DFT results

Ga₅P₂As₂Sb (space group R3m), at 6 GPa by rev-vdW-DF2 => calculated band gap E_g 0.00 eV
Fr₄Ag₃AuS₄ (space group C2/m) by r²SCAN => crystallographic density D_x 5.969 g/cc, ⟨d_NN⟩ 2.784 angstrom, cell parameter a 15.86 angstrom, b-axis lattice constant 7.243 angstrom, unit-cell parameter c 9.033 angstrom, β angle of the conventional unit cell 124.3 degrees
Hg₃ZnTe₄ (space group Amm2) by DFT-LDA => mean atomic volume 32.2 Å³/atom
CdZn₂SeTe₂ (space group P2) by r²SCAN => mean atomic volume 25.8 Å³/atom
BaPd2Al3 (space group P6/mmm) by GGA-PBEsol => formation energy -0.61 eV atom⁻¹
SrK₂O₂ (space group C2/m) by r2SCAN+D3(BJ) (remark: doubtful: it relaxed to a cell whose proportions differ from the given one's by over 8%) => max. Γ phonon freq. (computed cell) 400.0 cm^-1
In2Al2P3Sb (space group R3m), +2% biaxial strain in the (11-20) plane by HSE => strain perpendicular to the (112̄0) plane -1.172 %
LiScTe2 (space group R-3m) by r²SCAN => CBM effective mass 0.53 m0
InAl₃N₄ (space group Pm), on the lattice of GaAl3N4 by r2SCANh => calculated smallest direct gap 3.782 eV
RbScTe₂ (space group R3̄m) by mBJ => direction-averaged hole mass m_h (harmonic mean) 0.377 m0
K4GaBr5 (space group I4) by HSE => calculated band gap E_g 4.32 eV
Zr2TiN (space group P63/mmc) by HSEsol => mean atomic volume 16.3 Å³/atom
potassium fluoride (space group Fm3̄m), +0.8% biaxial strain in the (111) plane by GGA-PBEsol (remark: without LO-TO splitting) => highest Γ-point phonon frequency 180 cm^-1 [observed: unstrained KF (Fm-3m): highest zone-centre phonon 185.8 cm⁻¹]
TaMoCo₂ (space group Pmmm) by MS1 => average DOS within approximately ±0.2 eV of the Fermi level 0.885 states/eV per atom
Mn₂NiPt₉ (space group P3̄m1) by HSE (remark: doubtful) => mean atomic volume 14.9 Å³/atom
IrSi₂ (space group Fm3̄m) by r²SCAN => mean atomic volume 15.2 Å³/atom
B₃GaSb₄ (space group P3m1) by HSE => average DOS within approximately ±0.2 eV of the Fermi level 0.076 states/eV per atom
calcium silicofluoride (space group Fm3̄m) by r²SCAN => static relative permittivity 4.2
Sc₄GaC₂Sb (space group P6̄m2) by MACE-MPA-0 (machine-learned potential) => elastic stiffness c44 48.72 GPa, Poisson's ratio ν_H in the Hill approximation 0.238, longitudinal wave velocity of the polycrystalline aggregate 5.802 km/s, transverse acoustic velocity v_T in polycrystalline form 3.404 km/s, Θ_D (elastic) 430.9 K
KNa₂PO₃S (space group Cm) by r2SCAN+D3(BJ) (remark: doubtful) => direction-averaged hole mass m_h (harmonic mean) 3.764 m0
Ca₂SnTe₃ (space group Immm) by GGA-PBEsol => Voigt–Reuss–Hill shear modulus 24.24 GPa, Hill-averaged Young's modulus 61.08 GPa, Poisson's ratio ν_H in the Hill approximation 0.260, longitudinal wave velocity of the polycrystalline aggregate 3.821 km/s, transverse acoustic velocity v_T in polycrystalline form 2.176 km/s
Mg₃CdSTe₃ (space group R3m) by HSE (remark: without LO-TO splitting) => highest Γ-point phonon frequency 295 cm^-1
TaVCu6Zn4 (space group I4/mmm), at 15 GPa by r²SCAN => calculated band gap E_g 0.00 eV
ReMoB₂ (space group Amm2) by r²SCAN => lowest zone-centre optic mode frequency (negative when imaginary) 150.3 cm^-1
lanthanum trialuminide (space group R3̄m) by WC (remark: doubtful: it includes the strain energy of another functional's geometry) => energy relative to the P63/mmc phase 46.16 meV per atom
Cd2HgZnSe4 (space group R3m) by Stillinger-Weber (force field) => mean atomic volume 26.4 Å³/atom
Y₄Te₃Se₅ (space group Fmm2) by DFT-LDA => formation energy -1.49 eV atom⁻¹
Bi3S3O2 (space group I4/mmm), +0.8% biaxial strain in the (001) plane by r2SCAN+D4 => strain energy 1.641 meV per atom, average in-plane stress (tensile positive) 1.576 GPa
Ca₂CdAsSb (space group Cmc2₁) by GGA-PBEsol => formation energy -0.88 eV atom⁻¹
Rb₃KSe₂ (space group P4̄m2) by GGA-PBEsol => CBM effective mass 0.31 m0
β-Ga2Se3 (space group Cc) by GGA-PBEsol => formation energy -0.55 eV atom⁻¹ [observed: Ga2Se3 (phase not stated): formation enthalpy -406 kJ/mol]
V2Re (space group P-3m1) by TM => mean atomic volume 13.6 Å³/atom